crystal & space group & case & functional & remark & result & experiment \\
\hline
tetragonal AgTi$_{2}$ & I4/mmm & Cu-on-Ti substitution (CuTi), on 1 of 18 sublattice sites & HSE06 hybrid DFT & - & density of electronic states g(E) within roughly 0.4 eV on either side of the Fermi level 0.446 states/eV per atom & - \\
tetragonal Al$_{2}$Ga$_{5}$Sb$_{7}$ & I$\bar{4}$m2 & - & r2SCAN meta-GGA & - & formation energy per atom -0.23 eV per atom & - \\
tetragonal GaNi$_{2}$O$_{4}$ & I4$_{1}$/amd & Co-on-Ni substitution (CoNi), on 1 of 8 sublattice sites & DFT (PBEsol) & - & substitution energy E$_{sub}$ -0.77 eV & - \\
monoclinic Ba$_{3}$P$_{4}$Zn$_{2}$ & C2/m & (010) surface, 4.3-Å-thick slab & r²SCAN+D3(BJ)-ATM & - & conduction band minimum below the vacuum level 1.76 eV & - \\
tetragonal In$_{6}$Pt & P4/mmm & neutral In vacancy (VIn) (site 1 of 3), supercell of 28 atoms & r2SCAN meta-GGA & - & density of electronic states g(E) within roughly 0.4 eV on either side of the Fermi level 0.442 states/eV per atom & - \\
tetragonal CuMgPt$_{2}$Ti$_{2}$Zn$_{2}$ & P$\bar{4}$m2 & neutral Pt vacancy (VPt) (8-fold site), supercell of 32 atoms & optB88-vdW & - & density of electronic states g(E) within roughly 0.4 eV on either side of the Fermi level 0.621 states/eV per atom & - \\
Ti4TaRu & C2/m & (010) surface, 6.7 Å film & r2SCAN meta-GGA & - & calculated energy band gap 0.00 eV & - \\
trigonal AgAl$_{5}$ & P$\bar{3}$m1 & (10$\bar{1}$0) surface, 9.9-Å-thick slab & r²SCAN+SOC & - & surface energy 0.98 J m-2 & - \\
trigonal Ca$_{2}$MgO$_{3}$ & P$\bar{3}$m1 & S-on-O substitution (SO) (next to 3 Ca and 3 Mg), on 1 of 12 sublattice sites & HSE06 hybrid DFT & - & length of lattice vector a 3.336 Å; lattice parameter c 8.122 Å; average nearest-neighbor distance at the 6-coordinate dopant site 2.488 Å; relative variation of the volume per atom 6.465 % & - \\
hexagonal manganese monogermanide & P6/mmm & (10$\bar{1}$0) surface, 11.6-Å-thick slab & r2SCAN meta-GGA & - & average nearest-neighbor distance 2.495 Å; vertical distance between the film's topmost and bottommost nuclei 10.15 Å; shortest interatomic distance 2.454 Å & - \\
Sc4CN & C2/m & - & HSE06 hybrid DFT & - & calculated energy band gap 0.00 eV & - \\
Cu2Si & P-62m & neutral Si vacancy (site 1 of 2), 27-atom cell, Si-rich & DFT-LDA & doubtful: it includes the strain energy of another functional's geometry & defect formation energy 0.49 eV & - \\
AuAsTe & Cm & (010) surface, 10.0 Å film & HSE06 hybrid DFT & - & calculated energy band gap 0.00 eV & - \\
tetragonal CdCl$_{5}$Cs$_{3}$ & I4/mcm & In-on-Cd substitution (InCd), on 1 of 4 sublattice sites & DFT (PBEsol) & - & calculated widest gap in the density of states around E$_{F}$ 2.049 eV; calculated energy separation between the highest filled and lowest empty states 0.302 eV & - \\
hcp tin & P6$_{3}$/mmc & (0001) surface, 10.6-Å-thick slab & HSE03+SOC & - & calculated energy band gap 0.00 eV & bulk Sn (Fd-3m): band gap = 0 eV (at an unstated temperature) \\
trigonal AsO$_{6}$PtTl & P312 & - & SevenNet-l3i5 (machine-learned potential) & - & B$_{0}$ 120 GPa & - \\
LaLuRh5B4 & Fmm2 & - & WC & - & density of electronic states g(E) within roughly 0.4 eV on either side of the Fermi level 0.346 states/eV per atom & - \\
trigonal Cd$_{2}$CsKSb$_{2}$ & P$\bar{3}$m1 & - & HSE06 hybrid DFT & - & formation energy per atom -0.48 eV per atom & - \\
CaAl4 & I4/mmm & (100) surface, 8.6 Å film & PBEsol+D3 & doubtful & density of electronic states g(E) within roughly 0.2 eV on either side of the Fermi level 0.377 states/eV per atom & - \\
Mg2Cd2ZnS5 & Imm2 & - & DD-r²SCANH & - & calculated widest gap in the density of states around E$_{F}$ 3.682 eV; calculated energy separation between the highest filled and lowest empty states 3.682 eV & - \\
CsScS2 & P63/mmc & (11-20) surface, 7.7 Å film & HISS & - & conduction band minimum below the vacuum level 1.34 eV & - \\
Mn2CoIrNi5 & Cm & - & DFT (PBEsol) & - & optical reflectance for 589 nm light 69.77 %; optical constant n at 589 nm 3.037; optical constant n at 193 nm 1.115; Im(ñ) at 193 nm 2.002 & - \\
CrPdAs & Pnma & - & v2-sregTM & - & magnetization M 1.01 Bohr magnetons per atom & - \\
tetragonal FeNb$_{5}$ & P4/mmm & - & PBEsol+DMFT & - & long-time d-shell moment in the paramagnet (maximum over sites) 0.621 μB; largest instantaneous d-shell moment m$_{inst}$ 1.931 μB; ratio of the quasiparticle effective mass to the band mass 1.361 & - \\